{"formula": "LiMg6Zn2ScO10", "sg": "C2/m, #12", "xc": "DFT-r2SCAN", "V/N [Å³/atom]": 9.5}
{"formula": "Mg2AlO2(BO3)", "sg": "P2/m", "xc": "DFT-r2SCAN", "V/N [Å³/atom]": 9.2}
{"formula": "copper aluminum ditelluride", "sg": "P-42m, #111", "xc": "r2SCAN+D4", "V/N [Å³/atom]": 26.6}
{"formula": "Li3AlN2", "sg": "Ia-3", "xc": "DFT-r2SCAN", "V/N [Å³/atom]": 8.7, "experiment": "volume = 8.87 Å³/atom (diffraction)"}
{"formula": "Nb4N5", "sg": "I4/m, #87", "xc": "DFT-r2SCAN", "V/N [Å³/atom]": 11.2, "experiment": "volume = 11.28 Å³/atom (diffraction)"}
{"formula": "Be7Te5Se2", "sg": "C2", "xc": "DFT-HSE06", "V/N [Å³/atom]": 20.7}
{"formula": "Cu3TeI", "sg": "P2_13, #198", "xc": "r2SCAN+rVV10", "V/N [Å³/atom]": 23.4}
{"formula": "PbSn(BO3)2", "sg": "R-3, #148", "xc": "DFT-r2SCAN", "V/N [Å³/atom]": 12.1}
{"formula": "Nb2CSe2", "sg": "P-3m1, #164", "xc": "r2SCAN+rVV10", "V/N [Å³/atom]": 17.4}
{"formula": "Ba2Ca2Al3Si3", "sg": "Amm2", "xc": "DFT-PBE", "V/N [Å³/atom]": 27.1}
{"formula": "antiperovskite SrPt3P", "xc": "DFT-r2SCAN", "V/N [Å³/atom]": 18.4}
{"formula": "ThPO", "sg": "C2/m", "xc": "r2SCAN+rVV10", "V/N [Å³/atom]": 19.5}
{"formula": "Gd3Ni", "sg": "Cmcm, #63", "xc": "DFT-r2SCAN", "V/N [Å³/atom]": 27.4, "experiment": "Gd3Ni (Pnma): volume = 26.74 Å³/atom (diffraction)"}
{"formula": "LaSbSe", "sg": "I4/mmm, #139", "xc": "r2SCAN+rVV10", "V/N [Å³/atom]": 27.9}
{"formula": "Na3NbI2F6", "sg": "P-3, #147", "xc": "r2SCAN+rVV10", "V/N [Å³/atom]": 20.7}
{"formula": "La2SeS2", "sg": "Pnma", "xc": "DFT-r2SCAN", "V/N [Å³/atom]": 26.2}